PET-MAD-S 1.6 (machine-learned potential) predicts that Y3Pd4 (R-3, rhombohedral) (+1.5% uniaxial strain parallel to [0001]) has an average volume per atom of 21 Å³/atom.
SevenNet-0 (machine-learned potential) gives Ga7N2P3As2 (Cm, monoclinic) an average volume per atom of 19 Å³/atom.
MACE-MPA-0 (machine-learned potential) predicts that PdLi3 (Pm-3m, cubic) has an average volume per atom of 15 Å³/atom. Experimentally, PdLi3 (Fm-3m) has a volume of 14.80 Å³/atom (diffraction).
GGA-PBE predicts that NaBiO2 (P6_3/mmc, hexagonal) has an average volume per atom of 19 Å³/atom. Measurements on NaBiO2 (C2/c) find a volume of 15.60 Å³/atom (diffraction).
Stillinger-Weber (force field) predicts that Zn8S7Se (P3m1) (+1% uniaxial strain along [0001]) has an average volume per atom of 20 Å³/atom.
GGA-PBEsol predicts that AuLi4 (R-3m, rhombohedral) has an average volume per atom of 17 Å³/atom.
GGA-PBEsol predicts that CaF2 (Pmc2_1, orthorhombic) has an average volume per atom of 14 Å³/atom. In experiments on CaF2 (Fm-3m), the volume is 13.58 Å³/atom (diffraction).
GGA-PBEsol gives In2SbCl (R-3m, rhombohedral) an average volume per atom of 28 Å³/atom.
r2SCAN meta-GGA predicts that HfZrO4 (P-4m2) (+1.6% biaxial strain in the (001) plane) has an average volume per atom of 11 Å³/atom.
PET-OMAD-S (machine-learned potential) predicts that La2AgZnSb4 (P-4m2, tetragonal) (ε_biax = -1% in the (001) plane) has an average volume per atom of 25 Å³/atom.
MACE-MPA-0 (machine-learned potential) gives ScAlO3 (R-3c, rhombohedral) an average volume per atom of 10 Å³/atom. In the lab, ScAlO3 (Pnma) shows a volume of 9.30 Å³/atom (283 K, diffraction).
GGA-PBEsol predicts that Fe2GaO4 (Imma, orthorhombic) (ε_biax = +1% in the (100) plane) has an average volume per atom of 10 Å³/atom.
PET-OMAD-S (machine-learned potential) predicts that ilmenite-type LiNbO3 (R-3, rhombohedral) has an average volume per atom of 11 Å³/atom. As measured, it has a volume of 11.26 Å³/atom (diffraction).
r2SCAN meta-GGA predicts that zinc-blende CdS (F-43m, cubic) has an average volume per atom of 25 Å³/atom. In experiments on it, the volume is 24.81 Å³/atom (diffraction).
GGA-PBEsol gives Na3Sb (Pmm2, orthorhombic) (+1.6% uniaxial strain parallel to [010]) an average volume per atom of 28 Å³/atom. In experiments on unstrained Na3Sb (P63/mmc), the volume is 29.48 Å³/atom (diffraction).
SevenNet-l3i5 (machine-learned potential) gives ordered Ge0.25Si0.75 (R3m, rhombohedral) (ε_biax = -1.5% in the (0001) plane) an average volume per atom of 21 Å³/atom.